Computed values

| compound | symmetry | system | theory | remark | result | measured |
|---|---|---|---|---|---|---|
| PbHgSTe | Cm | - | vdW-DF3-opt2 | - | volume 28.8 Å³ per atom | - |
| RuPdNi$_2$Si$_2$ | P4mm | - | r²SCAN | - | volume 12.2 Å³ per atom | - |
| Sc8Si5C | I-4 | - | HSE12 | - | volume 18.6 Å³ per atom | - |
| Sc2TaPt3 | Immm | - | HSE | - | density of states within about 0.2 eV of the Fermi level 0.321 states/eV per atom | - |
| NbCu$_2$ | I4/mmm | - | BEEF-vdW | - | formation energy 0.08 eV per atom | - |
| Ba$_4$Pt$_2$ZnCuSb$_4$ | Imm2 | -1% [001] uniaxial strain | r2SCAN+D3(BJ)-ATM | - | theoretical band gap 0.00 eV | - |
| Li2ScGaSe4 | I-4 | - | MACE-MPA-0 (machine-learned potential) | - | shear modulus (Hill average) 12.87 GPa; Young's modulus (Hill average) 33.62 GPa; elastic constant C11 38.58 GPa; elastic constant C12 19.89 GPa; elastic constant C13 25.49 GPa; elastic constant C33 44.58 GPa | - |
| Cd$_3$Hg$_2$SeTe$_4$ | R3m | - | GGA-PBEsol | - | formation energy -0.31 eV per atom | - |
| Zn$_2$SnSiO$_6$ | R3 | (11$\bar{2}$0) in-plane biaxial strain of +3.6%, no out-of-plane cell relaxation | r²SCAN | - | theoretical smallest direct gap 2.107 eV | - |
| InGa$_5$P$_6$ | P3m1 | - | GFN1-xTB (tight binding) | - | bulk modulus 71 GPa | - |
| NiPd$_4$Al$_5$ | P4/mmm | - | MS-PBEl | doubtful: it includes the strain energy of another functional's geometry | formation energy -0.92 eV per atom | - |
| PtRh | R$\bar{3}$m | - | GGA-PBEsol | - | density of states within about 0.2 eV of the Fermi level 1.670 states/eV per atom; mean Fermi velocity 4.303 10⁵ m/s; shear modulus (Hill average) 124.6 GPa; Young's modulus (Hill average) 327.4 GPa; elastic constant C11 460.1 GPa; elastic constant C12 219.6 GPa | - |
| hafnium silicate (HfSiO$_4$) | I4$_1$/amd | - | HSE | - | volume 10.7 Å³ per atom | volume 10.73 Å³/atom (diffraction) |
| Sc$_2$SnN | R$\bar{3}$m | - | r²SCAN | - | resistivity at 300 K 17.5 μΩ cm | - |
| Ga$_3$Al$_2$P$_2$Sb$_3$ | R3m | [11$\bar{2}$0]–[1$\bar{1}$00] shear strain: +6.75% | PET-OMat-S (machine-learned potential) | - | energy relative to the unstrained cell 12.68 meV/atom; shear stress 2.312 GPa | - |
| RhCd2 | P4/mmm | - | HSE | - | transverse speed of sound in a polycrystal 2.258 km/s; elastic Debye temperature 272.5 K | - |